DFT results

As1 Te1 (space group Cmcm, orthorhombic); SCAN+rVV10; density of states N(E) averaged over approximately EF ± 0.2 eV: 0.458 states/eV per atom
Al2 Mg6 Sr1 (space group P4/mmm, tetragonal), +1.5% (001) biaxial strain; DFT-HSE06 (remark: doubtful); density of states N(E) averaged over approximately EF ± 0.2 eV: 0.293 states/eV per atom
In4 N2 P1 Sb1 (space group Amm2, orthorhombic); DFT-PBEsol; density of states N(E) averaged over approximately EF ± 0.2 eV: 0.183 states/eV per atom
V6WRu (space group P4/mmm); MS-PBEl; density of states N(E) averaged over approximately EF ± 0.2 eV: 0.981 states/eV per atom
Ag1 Cu4 In2 Ni1 (space group Pm, monoclinic); DFT (LDA); density of states N(E) averaged over approximately EF ± 0.2 eV: 0.386 states/eV per atom
Mn1 O2 (space group Pnnm, orthorhombic); WC; density of states N(E) averaged over approximately EF ± 0.2 eV: 0.216 states/eV per atom; largest atomic spin magnetic moment: 2.305 μ_B [lab value: Mn1 O2 (rutile, P42/mnm): ordered moment = 2.34 μB (for Mn, neutron scattering)]
C2 Ga1 Hg1 Mn4 (space group P-6m2, hexagonal); DFT-r2SCAN; density of states N(E) averaged over approximately EF ± 0.2 eV: 0.349 states/eV per atom; spin polarization around the Fermi energy: -26.12 %; largest atomic spin magnetic moment: 2.880 μ_B
Ti3Mo2C2N3 (space group R3m), at 8 GPa; AM05; density of states N(E) averaged over approximately EF ± 0.2 eV: 0.427 states/eV per atom
Bi4 Ge3 (space group P-43m, cubic), 2 GPa; DFT-r2SCAN; density of states N(E) averaged over approximately EF ± 0.2 eV: 0.115 states/eV per atom
β-Cr2N; HISS; density of states N(E) averaged over approximately EF ± 0.2 eV: 0.238 states/eV per atom
Ba2 Bi2 Sn1 (space group Ibam, orthorhombic); DFT-PBEsol; density of states N(E) averaged over approximately EF ± 0.2 eV: 0.471 states/eV per atom
Mn2FeCoNi2 (space group P3m1), +3% shear strain between [11-20] and [1-100]; DFT-r2SCAN; density of states N(E) averaged over approximately EF ± 0.2 eV: 0.650 states/eV per atom; spin polarization around the Fermi energy: -55.41 %; largest atomic spin magnetic moment: 3.628 μ_B; strain energy Es: 2.715 meV/atom; tangential stress: 2.462 GPa
Bi2 Hg1 Sn2 (space group I4/mmm, tetragonal); DFT-PBEsol; density of states N(E) averaged over approximately EF ± 0.2 eV: 0.334 states/eV per atom
Au6In (space group R-3), at 5 GPa; DFT-r2SCAN; density of states N(E) averaged over approximately EF ± 0.2 eV: 0.303 states/eV per atom
B1 Ir4 (space group R-3m, rhombohedral); SCAN+rVV10; density of states N(E) averaged over approximately EF ± 0.2 eV: 0.831 states/eV per atom
Cd3Sn2Se2Te3 (space group C2/m); DFT-PBEsol; density of states N(E) averaged over approximately EF ± 0.2 eV: 0.171 states/eV per atom
Ca2Pt2Hg (space group Immm); r2SCAN+SOC; density of states N(E) averaged over approximately EF ± 0.2 eV: 0.427 states/eV per atom
FeCo4Ni2 (space group R3m); DFT-r2SCAN; density of states N(E) averaged over approximately EF ± 0.2 eV: 0.854 states/eV per atom; spin polarization around the Fermi energy: -69.80 %; largest atomic spin magnetic moment: 2.685 μ_B
Al5 As4 P1 (space group R-3m, rhombohedral), uniaxial ε_[0001] = +3.6%, ε⊥ = 0; DFT-PBEsol; density of states N(E) averaged over approximately EF ± 0.2 eV: 0.361 states/eV per atom; strain energy Es: 8.689 meV/atom; stress along the uniaxial loading direction (positive for tension): 4.390 GPa
Co4 Ta1 Ti5 (space group P4/mmm, tetragonal); DFT-r2SCAN (remark: doubtful: the cells may be in different spin or electronic states, so their differences needn't come from the stated change); density of states N(E) averaged over approximately EF ± 0.2 eV: 1.082 states/eV per atom
As2 Ga5 Sb3 (space group R3m, rhombohedral), +1.5% (0001) biaxial strain; r2SCAN+D3(BJ); density of states N(E) averaged over approximately EF ± 0.2 eV: 0.029 states/eV per atom
Cu1 Ga4 Ir3 La2 (space group P-4m2, tetragonal), -1% (110) biaxial strain; HSEsol; density of states N(E) averaged over approximately EF ± 0.2 eV: 0.578 states/eV per atom; half-trace of the in-plane stress tensor (compression negative): -0.385 GPa
N1 O1 Zr3 (space group R-3, rhombohedral), under +2.25% shear between [1-100] and [0001]; DFT-r2SCAN; density of states N(E) averaged over approximately EF ± 0.2 eV: 0.456 states/eV per atom; strain energy Es: 2.488 meV/atom; tangential stress: 2.437 GPa
Al1 In1 V1 Zr1 (space group P4mm, tetragonal); DFT-PBEsol; density of states N(E) averaged over approximately EF ± 0.2 eV: 0.695 states/eV per atom
Co1 Pt1 Ru1 V1 (space group Pmmm, orthorhombic); PBEsol+SOC; density of states N(E) averaged over approximately EF ± 0.2 eV: 0.698 states/eV per atom
rock salt VC; WC; density of states N(E) averaged over approximately EF ± 0.2 eV: 0.554 states/eV per atom; mean Fermi speed: 4.744 10⁵ m/s
Ca3 Pt4 Y1 (space group I4/mmm, tetragonal), -0.75% axial strain in the [001] direction; AM05; density of states N(E) averaged over approximately EF ± 0.2 eV: 0.313 states/eV per atom
Ag1 Sb1 Te2 (space group Amm2, orthorhombic); DFT-r2SCAN; density of states N(E) averaged over approximately EF ± 0.2 eV: 0.363 states/eV per atom; mean Fermi speed: 6.209 10⁵ m/s
F4 Nb1 (space group I4/mmm, tetragonal), ε_biax = +3% in the (001) plane, all other strains zero; rVV10; density of states N(E) averaged over approximately EF ± 0.2 eV: 0.501 states/eV per atom; strain energy Es: 19.53 meV/atom; half-trace of the in-plane stress tensor (compression negative): 7.409 GPa
Ba2In7Sn (space group P-4m2), at 2 GPa; DFT-PBEsol (remark: doubtful); density of states N(E) averaged over approximately EF ± 0.2 eV: 0.270 states/eV per atom
W2CrMo (space group P4/mmm); DFT-r2SCAN; density of states N(E) averaged over approximately EF ± 0.2 eV: 0.480 states/eV per atom; mean Fermi speed: 5.470 10⁵ m/s
CuSnSb2 (space group I-42d), -1.5% biaxial strain in the (001) plane; DFT-PBEsol; density of states N(E) averaged over approximately EF ± 0.2 eV: 0.500 states/eV per atom; strain energy Es: 1.317 meV/atom; half-trace of the in-plane stress tensor (compression negative): -0.487 GPa